{"compound": "SbO2F", "space_group": "Pnma", "method": "DFT (PBEsol)", "formation energy [eV/atom]": -1.57}
{"compound": "Ti5Al3", "space_group": "I4/mmm", "method": "r2SCAN meta-GGA", "formation energy [eV/atom]": -0.36}
{"compound": "chalcostibite copper antimony disulfide", "method": "r2SCAN meta-GGA", "formation energy [eV/atom]": -0.32, "lab value": "formation enthalpy = -126.9 kJ/mol (powder, 298 K, EMF with a Cu+ solid electrolyte)"}
{"compound": "Hg3Cs2Ge2", "space_group": "I213", "method": "HSE06+D3", "formation energy [eV/atom]": -0.12}
{"compound": "ZnAu3", "space_group": "P4/mbm", "method": "r2SCAN meta-GGA", "formation energy [eV/atom]": -0.12}
{"compound": "LiVF4", "space_group": "P21/c", "method": "r2SCAN+U", "formation energy [eV/atom]": -3.21}
{"compound": "Li4CrSe2Br3", "space_group": "P-3m1", "method": "r2SCAN+rVV10", "formation energy [eV/atom]": -1.48}
{"compound": "lead tetrafluoride", "space_group": "I4/mmm", "method": "r2SCAN+rVV10", "formation energy [eV/atom]": -2.07, "lab value": "formation enthalpy = -930 kJ/mol (298 K)"}
{"compound": "Mn6Ir2N", "space_group": "P4/mmm", "method": "r2SCAN meta-GGA", "formation energy [eV/atom]": -0.44}
{"compound": "GdLi2KN2", "space_group": "P-3m1", "method": "r2SCAN meta-GGA", "formation energy [eV/atom]": -0.63}
{"compound": "cubic perovskite HgCsF3", "method": "HSEsol", "formation energy [eV/atom]": -2.09}
{"compound": "AgLuPbF6", "space_group": "P-3", "method": "PBE0", "formation energy [eV/atom]": -2.94}
{"compound": "Rh2CaAs2", "space_group": "I4/mmm", "system": "no spin", "method": "r2SCAN meta-GGA", "formation energy [eV/atom]": -0.84}
{"compound": "cesium telluride", "space_group": "P42/mnm", "method": "DFT (PBE)", "formation energy [eV/atom]": -0.95, "lab value": "Cs2Te (Pnma): formation enthalpy = -361.42 kJ/mol (solution calorimetry)"}
{"compound": "delafossite LaCuO2", "space_group": "R-3m", "method": "r2SCAN+D4", "formation energy [eV/atom]": -2.51}
{"compound": "Li4Cu2Te3", "space_group": "I4/mmm", "method": "DFT (PBE)", "formation energy [eV/atom]": -0.64}